cubic Cs₂WI₆ (No. 225) was studied in MS-B86bl, where its volume equals 50.4 Å3/atom. monoclinic ordered Zn₀.₂Hg₀.₈Se₀.₄Te₀.₆ (No. 8) was studied in r2SCAN, where its volume equals 31.5 Å3/atom. Within r2SCAN, In4Ga2N3As3 (P3m1) (+2.25% biaxial strain in the (0001) plane) is found to have a volume of 20.5 Å3/atom. Ag4Ir5 (I4/mmm) was studied in MACE-MPA-0 (machine-learned potential), where its volume equals 15.8 Å3/atom. Experiment gives C12H14MnN4O14 (P-1) at ambient pressure a volume of 9.99 Å³/atom (297 K, diffraction). triclinic C₁₂H₁₄MnN₄O₁₄ (No. 2) (at 0.5 GPa) was studied in rVV10, where its volume equals 9.2 Å3/atom. As measured, S (Fddd) has a volume of 25.78 Å³/atom (diffraction). S (P3221) was studied in PET-OMat-S+D3(BJ) (machine-learned potential) (remark: doubtful: it relaxed to a cell whose proportions differ from the given one's by over 8%), where its volume equals 23.3 Å3/atom. Within r2SCAN, rhombohedral PbIn₂SnO₆ (No. 148) (at 1.5 GPa) is found to have a volume of 15.6 Å3/atom. Experiment gives unstrained InSb (F-43m) a volume of 34.12 Å³/atom (diffraction). wurtzite indium(III) antimonide (-1.2% uniaxial strain along [0001]) was studied in SCAN, where its volume equals 34.4 Å3/atom. Mo4MnGaSe8 (F-43m) (-3% biaxial strain in the (111) plane) was studied in PBEsol, where its volume equals 19.7 Å3/atom. trigonal NbSn₂S₅Se (No. 156) was studied in r2SCAN+rVV10, where its volume equals 22.3 Å3/atom. Within TPSS, trigonal ordered Cd₀.₅Hg₀.₅S₀.₅Se₀.₅ (No. 156) is found to have a volume of 28.4 Å3/atom. orthorhombic Sr₂AuHg₃ (No. 44) was studied in PBEsol, where its volume equals 26.9 Å3/atom.